We ran r²SCAN on Zr2PtNiSn2 in No. 160 (uniaxial [1-100] strain of +3%, laterally clamped) (remark: doubtful) and found that its electron effective mass is 0.93 m₀.

When W6Mo in No. 148 (ε_biax = +1.5% in the (0001) plane) is calculated with EAM (force field), the average volume per atom is 16 Å³ per atom.

When In4Te2SeS in P3m1 is calculated with PBE+D3(BJ), the elastic constant C44 is 10.14 GPa and the Hill-averaged Poisson ratio is 0.284.

When W2GeSi3 in Amm2 (+1% uniaxial strain along [100]) is calculated with GGA-PBE (remark: doubtful: the k-mesh, or the interpolation on it, may be too coarse), the electronic density of states near the Fermi level (within about 0.2 eV) is 0.126 states/eV per atom.

We ran r²SCAN on AuBr in No. 225 and found that its average volume per atom is 24 Å³ per atom. When AuBr (I41/amd) is measured, the volume is 27.85 Å³/atom (diffraction).

We ran r²SCAN on TiC2O6 in C222 and found that its harmonic average of the effective mass of holes over crystal directions is 1.977 m₀.

We ran HSE03 on 4H-SiC (-1% [11-20] uniaxial strain) and found that its computed direct gap Eg,dir is 4.102 eV. When unstrained SiC (3C, F-43m) is measured, the smallest direct gap is 6.0 eV (298 K).

We ran r2SCAN+D3(BJ) on AuScNI in No. 160 and found that its density is 8.403 g/cm³, its nearest-neighbor distance averaged over all atoms is 2.488 angstrom, its cell length a is 3.624 angstrom, its length of lattice vector c is 19.96 angstrom and its Sc-site bond length averaged over the 3 nearest neighbours is 2.177 angstrom.

We ran GGA-PBEsol on Ga3Al3PAs5 in No. 156 and found that its harmonic average of the effective mass of holes over crystal directions is 0.181 m₀.

We ran GGA-PBEsol on GeMoO5 in No. 31 (uniaxial [010] strain of +3%, laterally clamped) and found that its nearest-neighbor distance averaged over all atoms is 1.842 angstrom, its minimum distance from Ge to its nearest neighbors is 1.879 angstrom and its largest Ge–ligand distance in the first coordination shell is 2.177 angstrom.

When Sn2SiC in Cm is calculated with TPSS (remark: doubtful: it includes the strain energy of another functional's geometry), the E_form is 0.5 eV/atom.

We ran DFT-LDA on δ-MoN in P63mc (-2% biaxial strain in the (0001) plane) and found that its average volume per atom is 9 Å³ per atom. Experiment gives unstrained MoN (P63mc) a volume of 10.01 Å³/atom (diffraction).

We ran GGA-PBE on ordered LiTa0.5Nb0.5O3 in No. 146 (remark: doubtful) and found that its electron effective mass is 1.40 m₀.

We ran SevenNet-0+D3(BJ) (machine-learned potential) on ordered Mg0.5Zn0.5Rh2O4 in No. 216 and found that its average volume per atom is 11 Å³ per atom.

When a sheet of TiSnS4 (+3% uniaxial strain along a shortest lattice vector) is calculated with GGA-PBE, the ionization potential is 6.5 eV.

We ran DFT-LDA on SbFeO2F2 in C2/c (-1% biaxial strain in the (100) plane) and found that its net magnetic moment μ is 0.0 μB per atom.

When CaTe in No. 225 (at the lattice parameters of PbTe) is calculated with GGA-PBE, the computed direct gap Eg,dir is 2.692 eV.

We ran GGA-PBE on MnCu3 in No. 221 (remark: not the ground state) and found that its net magnetic moment μ is 1.0 μB per atom.

We ran SevenNet-0 (machine-learned potential) on ZnSnO3 in No. 155 and found that its E_form is -1.5 eV/atom.

We ran GGA-PBEsol on MgAg2In in No. 225 (-3% [111] uniaxial strain) (remark: doubtful) and found that its E_strained − E_unstrained is 8.347 meV per atom.

When a sheet of VOBr (+2% biaxial strain in its plane) is calculated with HSE, the highest spin magnetic moment among all atomic sites is 1.543 μB.

When EuPbSeTe in No. 160 (ε_biax = +0.75% in the (0001) plane) is calculated with GGA-PBEsol, the average volume per atom is 31 Å³ per atom.

When ordered In0.5Al0.5Sb in No. 160 is calculated with GGA-PBEsol, the softest optical mode frequency at q = 0 (negative if unstable) is 37.46 cm-1.

We ran PET-OMat-S (machine-learned potential) on ordered Hf0.25Zr0.5Ti0.25O2 in No. 21 (ε_biax = -3% in the (001) plane) and found that its average volume per atom is 13 Å³ per atom.